Simulation summary

Q: What does DFT-HSE06 give for a neutral Zr vacancy (site 1 of 4) in Zr2B (R3m) (24-atom cell)?
A: The average DOS within approximately ±0.4 eV of the Fermi level is 0.575 states/eV per atom.

Q: What does DFT-r2SCAN give for VRu3 (Cmcm)?
A: The computed E$_g$ is 0.0 eV.

Q: What does r2SCAN+SOC give for Ag8Cu (P-1) (remark: doubtful: it includes the strain energy of another functional's geometry)?
A: The heat of formation is 0.0 eV/atom.

Task: estimate the DFT-r2SCAN result for neutral interstitial As (As$_{\mathrm{i}}$) in Na$_2$AgAsS$_4$ (I$\bar{4}$) (32-site supercell, all Δμ = 0 relative to the elemental phases).
Answer: defect formation energy 1.3 eV

Task: estimate the DFT-HSE06 result for Ge-site In (InGe) in ordered Sn$_{0.4}$Ge$_{0.2}$Si$_{0.4}$ (C2/m) (1 out of 6) (remark: doubtful: the cell isn't fully relaxed).
Answer: computed ε(lowest unoccupied) − ε(highest occupied) 0.000 eV

Task: estimate the rev-vdW-DF2 result for Bi4Sb2Se9 (C2/m).
Answer: atomic volume 29 Å³ per atom

Q: What does PBE0+SOC give for Bi$_2$OS$_2$ (Cmc2$_1$)?
A: The computed largest gap near E$_F$ is 1.881 eV and the computed ε(lowest unoccupied) − ε(highest occupied) is 1.881 eV.
Experimentally, Bi2OS2 (tetragonal layered, CeOBiS2 type, P4/nmm) has a band gap of 0.99 eV (powder, diffuse reflectance).

Q: What does DFT (LDA) give for a neutral H interstitial in LaY4Se5 (R-3m) (30-atom cell)?
A: The average DOS within approximately ±0.4 eV of the Fermi level is 0.461 states/eV per atom.

Task: estimate the DFT-PBEsol result for neutral antisite Zn on the Al sublattice (ZnAl) (site 2 of 3) in Ta$_2$Zn$_3$Al$_3$ (Pmmm) (32-site supercell, all Δμ = 0 relative to the elemental phases).
Answer: defect formation energy -0.1 eV

Task: estimate the PET-OMat-S (machine-learned potential) result for CaZnGe (P6$_3$/mmc).
Answer: heat of formation -0.5 eV/atom

Task: estimate the MS-B86bl result for A15 V$_3$Au.
Answer: average DOS within approximately ±0.4 eV of the Fermi level 1.345 states/eV per atom

Task: estimate the HSE12s result for Fe-site Al (AlFe) in ScMnFe$_4$ (F$\bar{4}$3m) (1 out of 16) (remark: doubtful: the run may have ended in a false, metastable or unconverged electronic or spin state).
Answer: average DOS within approximately ±0.4 eV of the Fermi level 0.527 states/eV per atom, DOS spin polarization near E$_F$ -36.37 %, net spin magnetization integrated over the cell 61.71 μ_B and max. atomic spin moment m$_s$ 4.529 μ_B

Task: estimate the DFT-HSE06 result for the (10-11) surface of Y2Hf2Ir3 (R-3m) (11.7 Å film).
Answer: computed E$_g$ 0.0 eV

Task: estimate the rev-vdW-DF2 result for Pt-site W (W$_{\mathrm{Pt}}$) in Cr3Si-type V$_3$Pt (1 out of 8) (remark: doubtful: it includes the strain energy of another functional's geometry).
Answer: ΔE$_{sub}$ 1.3 eV

Q: What does DFT-HSE06 give for HfZr$_5$Al$_2$N$_2$ (Amm2)?
A: The heat of formation is -1.1 eV/atom.

Q: What does DFT-HSE06 give for the (100) face of Pt$_4$Zn$_3$Ga (I4/mmm) (8.0 Å thick layer) (remark: doubtful: it includes the strain energy of another functional's geometry)?
A: The surface energy is 1.6 J/m².

Task: estimate the DFT-r2SCAN result for neutral interstitial Cl (Cl$_{\mathrm{i}}$) in Tl$_2$MnGeCl$_6$ (R$\bar{3}$) (30-site supercell, all Δμ = 0 relative to the elemental phases) (remark: not the ground state).
Answer: defect formation energy 0.2 eV

Task: estimate the DFT-r2SCAN result for the (010) face of Y$_6$P$_5$As (C2/m) (6.0 Å thick layer).
Answer: average DOS within approximately ±0.2 eV of the Fermi level 0.338 states/eV per atom

Q: What does MACE-MPA-0 (machine-learned potential) give for the (110) surface of Ca3MgIn4 (P4/mmm) (10.5 Å film) (remark: doubtful: the cells may differ in a second way, such as a distortion that only some of them made, so their differences needn't come from the stated change)?
A: The surface energy is 0.5 J/m².

Task: estimate the r2SCAN+D3(BJ) result for a 2D slab of HfSnSSe$_3$ (Pm) (2L).
Answer: energy of cleavage 0.3 J/m²

Q: What does DFT-r2SCAN give for a neutral S vacancy defect (VS) in CsFeS$_2$O$_8$ (P$\bar{3}$) (36-site supercell, all Δμ = 0 relative to the elemental phases) (remark: not the ground state)?
A: The defect formation energy is 9.1 eV.

Q: What does MACE-MPA-0 (machine-learned potential) give for the (010) face of Ge$_3$O$_4$ (Pbam) (12.5 Å thick layer)?
A: The surface energy is 0.3 J/m².

Q: What does HISS give for the (101) face of Hf$_2$Au$_2$In (P4$_2$/mnm) (10.2 Å thick layer)?
A: The average DOS within approximately ±0.2 eV of the Fermi level is 0.410 states/eV per atom.

Task: estimate the DFT-HSE06 result for neutral antisite Ta on the Ti sublattice (TaTi) in TiTaO$_4$ (P2$_1$/c) (simulation box of 36 atoms) (remark: doubtful: the run may have ended in a false, metastable or unconverged electronic or spin state).
Answer: average DOS within approximately ±0.4 eV of the Fermi level 0.139 states/eV per atom, DOS spin polarization near E$_F$ 47.70 % and max. atomic spin moment m$_s$ 0.772 μ_B

Q: What does DFT-r2SCAN give for a neutral Au vacancy defect (VAu) in LaAu$_2$Ge$_2$ (I4/mmm) (25-site supercell, all Δμ = 0 relative to the elemental phases)?
A: The defect formation energy is 0.5 eV.

Task: estimate the DFT (LDA) result for a neutral O vacancy defect (Va$_{\mathrm{O}}$) (site 3 of 5) in Ni$_2$VPO$_7$ (Cm) (simulation box of 33 atoms).
Answer: computed largest gap near E$_F$ 0.233 eV and computed ε(lowest unoccupied) − ε(highest occupied) 0.233 eV

Task: estimate the DFT-HSE06 result for the (11$\bar{2}$0) face of Hf$_4$AlC$_2$Te (P$\bar{6}$m2) (5.0 Å thick layer).
Answer: computed E$_g$ 0.0 eV

Q: What does r2SCAN+SOC give for the (010) face of WPt$_5$ (Cmmm) (5.9 Å thick layer)?
A: The work function is 5.1 eV.

Q: What does HSE12s give for the (110) face of WSnS$_3$Se (Imm2) (15.3 Å thick layer)?
A: The work function is 5.7 eV.

Task: estimate the HISS result for the (010) face of YTaN$_2$O (Pmc2$_1$) (10.9 Å thick layer).
Answer: computed E$_g$ 3.4 eV
Experimentally, bulk YTaN2O (alloy, Pnma) has a band gap of 2.1 eV (diffuse reflectance).

Task: estimate the DFT-r2SCAN result for the (010) face of thallium(III) selenide (C2/c) (9.4 Å thick layer).
Answer: E$_{vac}$ − E$_{VBM}$ 4.7 eV

Q: What does DFT-r2SCAN give for Ta$_2$Sn$_4$Pt$_2$PSe$_{15}$ (Pm) (middle one of the dopant pairs)?
A: The average DOS within approximately ±0.4 eV of the Fermi level is 0.262 states/eV per atom.